Calculated properties

## ε-FeO(OH) (space group Pmn21)
r2SCAN+rVV10 results
enthalpy of formation: -1.5 eV atom⁻¹
measured: FeO(OH) (goethite, Pnma): formation enthalpy = -558.1 kJ/mol, or -1.446 eV/atom (298 K)

## Pt5Te2Cl8 (space group C2/m)
r2SCAN+D4 results
crystal density: 6.80 g/cc
formation energy with respect to competing phases: 40 meV/atom

## AgLaOS (space group P4/nmm)
TASK results
computed band gap: 2.4 eV

## boric oxide (space group C2/c)
r2SCAN+rVV10 results
crystal density: 2.43 g/cc
formation energy with respect to competing phases: 43 meV/atom
cohesive energy (E_coh): 6.77 eV atom⁻¹
measured: B2O3 (amorphous): density = 1.84 g/cm³ (commercial glass, from specific gravity); B2O3 (phase not stated): cohesive energy = 3145.7 kJ/mol (298 K, enthalpy of atomisation at 298.15 K)

## Gd2RhPt (space group Fm-3m)
r²SCAN results
crystal density: 12.08 g/cc
formation energy with respect to competing phases: 51 meV/atom
cohesive energy (E_coh): 5.77 eV atom⁻¹
DOS at the Fermi level: 0.46 per eV per atom

## Sc4CF6 (space group P-43m)
r²SCAN results
enthalpy of formation: -3.0 eV atom⁻¹

## lithium ytterbium tetrafluoride (space group I41/a)
r2SCAN+rVV10 results
crystal density: 6.24 g/cc
formation energy with respect to competing phases: -20 meV/atom
cohesive energy (E_coh): 5.12 eV atom⁻¹
measured: density = 6.09 g/cm³ (single crystal)

## BaSr2Mn6N6 (space group R-3)
r2SCAN+rVV10 results
atomic volume: 14 Å^3/atom

## Ti2ReB2 (space group P4/mbm)
r²SCAN results
enthalpy of formation: -0.9 eV atom⁻¹

## CsAuGa (space group I-42m)
HSE results
computed band gap: 0.6 eV

## cubic quadruple perovskite CaMn7O12
r2SCAN+U results
crystal density: 5.08 g/cc
formation energy with respect to competing phases: -2 meV/atom
DOS at the Fermi level: 0.12 per eV per atom

## alpha-iron sesquioxide
r2SCAN+U results
energy difference ΔE = E(AFM) − E(FM) with both states in the same structure: -266.8 meV per magnetic atom
change in E_AFM − E_FM per 1% volume expansion: 8.20 meV per magnetic atom
relative volume excess of the ferromagnetic state over the antiparallel spin state: 2.24 %
FM/AFM ratio of local magnetic moment magnitudes: 1.03

## La2CuAuSe4 (space group Pma2)
r2SCAN+rVV10 results
computed band gap: 1.2 eV

## ScPtAl (space group Pnma)
PET-OMat, Reuss's bound at 300 K, on a structure that the potential relaxed and DFT didn't results
bulk modulus in the Reuss approximation at 300 K computed with a machine-learned force field: 117.4 GPa

## sodium orthothioborate (space group R-3c)
GGA-PBE results
total magnetic moment per atom: 0.0 μB/atom

## paramontroseite VO2 (space group Pnma)
r²SCAN results
atomic volume: 11 Å^3/atom
measured: volume = 11.21 Å³/atom (diffraction)

## SiHBr3·H2O (space group P1)
r2SCAN+D4 results
total magnetic moment per atom: 0.0 μB/atom

## CsPdP (space group P4/nmm)
GGA-PBE results
enthalpy of formation: -0.4 eV atom⁻¹

## BaZn(CO3)2 (space group P63/m)
evGW0 results
computed band gap: 7.3 eV

## Cu3PS4 (space group P63mc)
r2SCAN+rVV10 results
total magnetic moment per atom: 0.0 μB/atom

## ScIr3B(100) slab (space group Pm-3m)
r²SCAN results
surface energy σ: 2.2 J/m^2

## beryllium polyphosphate (space group I-42d)
r²SCAN results
crystal density: 2.53 g/cc
formation energy with respect to competing phases: -100 meV/atom
cohesive energy (E_coh): 5.57 eV atom⁻¹

## CuMnF4 (space group P21)
r2SCAN+U results
crystal density: 4.77 g/cc
formation energy with respect to competing phases: 11 meV/atom

## SrP2N4 (space group Imm2)
r²SCAN results
atomic volume: 13 Å^3/atom

## rubidium fluoroborate (space group I-42m)
HSE results
computed band gap: 9.8 eV

## NaV2F6 (space group P312)
r2SCAN+U results
atomic volume: 13 Å^3/atom

## Hf2PoBr6 (space group C2/m)
r2SCAN+rVV10 results
relative mass loss Δm/m_0 for the first Br removal step: 34.4 %

## Rb2CuSbSe4 (space group P21/m)
r²SCAN results
atomic volume: 35 Å^3/atom

## TaMn4GaAl2 (space group I4/mmm)
r²SCAN results
crystal density: 7.46 g/cc
formation energy with respect to competing phases: 58 meV/atom
cohesive energy (E_coh): 4.07 eV atom⁻¹
DOS at the Fermi level: 0.24 per eV per atom

## CuSbF7 (space group Imma)
GGA-PBE results
computed smallest direct gap: 0.39 eV

## hexagonal MnNiGe
r²SCAN results
total magnetic moment per atom: 0.0 μB/atom

## α-cuprous aluminum chloride
r²SCAN results
compression modulus: 15 GPa